First-principles data

According to PBE, Co3PdGe2Si2 (Pm, #6) has a cell volume per atom of 13.3 Å³ per atom.

At the LDA level, niobium phosphide (NbP) (I4_1md, #109) shows a cell volume per atom of 15.4 Å³ per atom.

According to LDA, Cu2LaSi2 (I4/mmm, #139) (+4.5% [110] uniaxial strain) has a cell volume per atom of 16.6 Å³ per atom.

In the lab, unstrained CrSb (P63/mmc) shows a volume of 19.88 Å³/atom (diffraction). At the PBEsol level, NiAs-type chromium antimonide (P6_3/mmc, #194) (under biaxial strain of +1.2% in the (10-10) plane) shows a cell volume per atom of 19.6 Å³ per atom.

At the PBEsol level, IrSi2 (Fm-3m, #225) (-2.4% [001] uniaxial strain) shows a cell volume per atom of 15.2 Å³ per atom.

Measurements on CoCr2O4 (Fd-3m) find a volume of 10.34 Å³/atom (diffraction). At the MACE-MPA-0 (machine-learned potential) level, spinel cobalt chromite shows a cell volume per atom of 10.7 Å³ per atom.

According to PBE+U, Fe6PtO8 (C2/m) has a cell volume per atom of 14.7 Å³ per atom.

At the PET-OMat-S (machine-learned potential) level, CrMoN2 (P3m1) (-3% uniaxial strain along [1-100]) shows a cell volume per atom of 9.1 Å³ per atom.

At the r²SCAN level, ZnCd2Te3 (Imm2, #44) (+0.75% [001] uniaxial strain) shows a cell volume per atom of 32.9 Å³ per atom.

At the CHGNet 0.3.0 (machine-learned potential) level, Mo4ZrHf (F-43m, #216) (-1% [001] uniaxial strain) shows a cell volume per atom of 18.3 Å³ per atom.

According to PBE, PbZn2PSb (P4mm) has a cell volume per atom of 26.0 Å³ per atom.

Measurements on NiO (Fm-3m) find a volume of 9.08 Å³/atom (diffraction). At the LDA level, nickel oxide (NiO) (R-3m, #166) shows a cell volume per atom of 8.4 Å³ per atom.